Calculated properties

crystal & space group & case & functional & theoretical energy gap [eV] & measured \\
\hline
SnPtS$_4$ & #12 & - & PBE+D3(BJ) & 0.6 & - \\
MgZnO2 & P3m1 & - & GGA-PBEsol & 1.5 & MgZnO2 (alloy, P63mc): band gap 4.5 eV (film) \\
Sc2O2Te & I4/mmm & -1% uniaxial strain along [001] & rSCAN & 0.3 & - \\
MgZnCl4 & P2/m & lattice fixed to that of MgCdCl4 & HSE06@PBE & 5.3 & - \\
Ba$_3$ZrSn$_2$O$_9$ & #123 & - & vdW-DF2 & 1.3 & - \\
TaWCo$_6$ & #123 & biaxially strained by +1.6% in the (001) plane, cell otherwise fixed & rSCAN & 0.0 & - \\
MgZn2-type HfAl$_2$ & - & (0001) plane strained biaxially by -0.8% & r²SCAN+rVV10 & 0.0 & - \\
h-BN & #194 & (0001) plane strained biaxially by -0.75% & GFN1-xTB (tight binding) & 3.4 & unstrained BN (hexagonal, P63/mmc): band gap 6.4 eV (approximate) \\
SrCu$_2$O$_3$ & #65 & (001) plane strained biaxially by -2% & RPBE & 0.0 & - \\
PbSnZr2O6 & P4/mmm & - & HSE03 & 2.8 & - \\
Sn2SSe & P21/c & - & r²SCAN & 0.8 & - \\
Al5In3P2As2Sb4 & Cm & - & GGA-PBE & 0.4 & - \\
rock salt ScN & - & - & PBE0 & 1.6 & band gap 0.9 eV \\
Mn$_2$Pt$_2$GaBi & #160 & opposite spins on successive (10$\bar{1}$0) layers & GGA-PBEsol & 0.0 & - \\
In$_2$GaAl$_2$N$_5$ & #160 & (0001) plane strained biaxially by -1.2% & GGA-PBEsol & 0.7 & - \\
MgMn$_4$S$_6$ & #148 & - & GGA-PBEsol & 0.0 & - \\
GaBAsSb & R3m & - & optB88-vdW & 0.0 & - \\
Cu3Au-type SnPd$_3$ & - & - & HSE & 0.0 & - \\
B2 NiMn & Pm-3m & +4.5% shear strain between [001] and [110] & rSCAN & 0.0 & unstrained NiMn (L1_0, P4/mmm): band gap 0 eV (a metal, no gap) \\
MgCd5Se6 & P3m1 & - & GGA-PBEsol & 0.7 & - \\
Mn$_2$P & #189 & ferromagnetic order & WC & 0.0 & Mn2P (P-62m): band gap 0 eV (a metal, no gap) \\
HgZnS$_2$ & #156 & (11$\bar{2}$0) plane strained biaxially by +2% & GLLB-SC & 1.1 & - \\
Na$_2$SrV$_4$O$_{12}$ & #125 & +1.5% [110] uniaxial strain & GGA-PBE & 3.0 & - \\
Ge$_2$S$_3$Se & - & 2D slab & GGA-PBEsol & 0.2 & - \\
TiNbTa$_2$Si$_8$ & #21 & biaxially strained by -3.6% in the (010) plane, cell otherwise fixed & GGA-PBE & 0.0 & - \\
Mg$_3$CdF$_8$ & #221 & - & HSE06@PBE & 6.7 & - \\
PbF$_4$ & #139 & 8 GPa & PBE+D3(BJ) & 1.9 & - \\
InAlS$_3$ & #161 & (0001) plane strained biaxially by +2% & GGA-PBEsol & 1.4 & - \\
K3Cl2Br & P-3m1 & - & GW (G₀W₀@PBE) & 7.0 & - \\
In$_2$GeSiO$_7$ & #8 & under +1.5% shear between [100] and [010] & HSE06@PBE & 4.2 & - \\
RbYCdN$_2$ & #16 & (100) plane strained biaxially by +1.2% & PBE0@PBE & 1.7 & - \\
MoSeTe & - & 2D slab & DFT-LDA & 1.4 & - \\